DFT results

Q: What does LDA give for monoclinic PbSn2ZnTe4 (No. 12)?
A: The electronic DOS in a window of about ±0.2 eV centered on the Fermi energy is 0.162 states/eV per atom.

Q: What does HSE06 give for tetragonal Mn4Pd3Ni (No. 123)?
A: The electronic DOS in a window of about ±0.2 eV centered on the Fermi energy is 0.226 states/eV per atom, the spin polarisation of the electronic states near the Fermi level is -5.16 % and the maximum spin magnetic moment on a single atom is 4.448 μ_B.

Task: estimate the LDA result for tetragonal CaCu2SiP (No. 107).
Answer: electronic DOS in a window of about ±0.2 eV centered on the Fermi energy 0.208 states/eV per atom

Task: estimate the PBEsol result for orthorhombic Ta4CuAg2 (No. 65).
Answer: electronic DOS in a window of about ±0.2 eV centered on the Fermi energy 0.800 states/eV per atom, Hill shear modulus 78.76 GPa, VRH-averaged elastic modulus E 208.4 GPa, Poisson's ratio (Voigt–Reuss–Hill average) 0.323, longitudinal acoustic velocity (polycrystalline average) 4.557 km/s and transverse sound velocity vt of the polycrystalline aggregate 2.330 km/s

Q: What does PBEsol give for fluorite-type CoSi2 ([110]–[001] shear strain: +6.75%)?
A: The electronic DOS in a window of about ±0.2 eV centered on the Fermi energy is 0.354 states/eV per atom, the mean Fermi speed is 7.103 10⁵ m/s, the strain-induced change in total energy is 17.28 meV per atom and the shearing stress (τ) is 6.331 GPa.

Task: estimate the PBEsol result for cubic YAg4Al (No. 216) (remark: doubtful: the average over energy may be far from the value at the Fermi level itself, and can even change the other way).
Answer: electronic DOS in a window of about ±0.2 eV centered on the Fermi energy 0.172 states/eV per atom

Q: What does r2SCAN+SOC give for Cu3Au-type HfIr3?
A: The electronic DOS in a window of about ±0.2 eV centered on the Fermi energy is 0.664 states/eV per atom.

Task: estimate the r2SCAN result for hexagonal SrAuSi (No. 194).
Answer: electronic DOS in a window of about ±0.2 eV centered on the Fermi energy 0.628 states/eV per atom, orientationally averaged unscreened plasma frequency 4.958 eV, in-plane Drude plasma frequency 5.987 eV, unscreened plasma frequency along c 1.434 eV, direction-averaged ρλ 15.28 10⁻¹⁶ Ω m² and bulk resistivity × MFP, basal plane 10.77 10⁻¹⁶ Ω m²

Task: estimate the PBEsol result for Ag4SnBi (F-43m).
Answer: electronic DOS in a window of about ±0.2 eV centered on the Fermi energy 0.362 states/eV per atom

Q: What does r2SCAN give for orthorhombic Zr4RuCu (No. 65) ((100) in-plane biaxial strain of +0.5%)?
A: The electronic DOS in a window of about ±0.2 eV centered on the Fermi energy is 0.597 states/eV per atom, the strain-induced change in total energy is 0.555 meV per atom and the direction-averaged in-plane stress σip (positive for tension) is 0.954 GPa.

Task: estimate the HSE06 result for L12 TiPd3 ((111) in-plane biaxial strain of -1.5%) (remark: doubtful: the average over energy may be far from the value at the Fermi level itself, and can even change the other way).
Answer: electronic DOS in a window of about ±0.2 eV centered on the Fermi energy 0.288 states/eV per atom

Task: estimate the MS0 result for MgCaAuAg (F-43m).
Answer: electronic DOS in a window of about ±0.2 eV centered on the Fermi energy 0.424 states/eV per atom and mean Fermi speed 8.898 10⁵ m/s

Task: estimate the HSE06 result for rhombohedral LaRhCo2 (No. 166).
Answer: electronic DOS in a window of about ±0.2 eV centered on the Fermi energy 0.385 states/eV per atom, spin polarisation of the electronic states near the Fermi level -2.05 % and maximum spin magnetic moment on a single atom 2.081 μ_B

Task: estimate the LDA result for LaY2Cd (P4/mmm).
Answer: electronic DOS in a window of about ±0.2 eV centered on the Fermi energy 1.282 states/eV per atom and mean Fermi speed 2.597 10⁵ m/s

Task: estimate the r2SCAN+D3(BJ) result for rhombohedral Sc2PdAl3 (No. 166).
Answer: electronic DOS in a window of about ±0.2 eV centered on the Fermi energy 0.653 states/eV per atom

Q: What does PBEsol give for cubic perovskite LaFeO3?
A: The electronic DOS in a window of about ±0.2 eV centered on the Fermi energy is 0.503 states/eV per atom, the spin polarisation of the electronic states near the Fermi level is -65.62 % and the maximum spin magnetic moment on a single atom is 2.366 μ_B.
When LaFeO3 (orthorhombic perovskite, Pnma) is measured, the ordered moment is 4.6 μB (for Fe).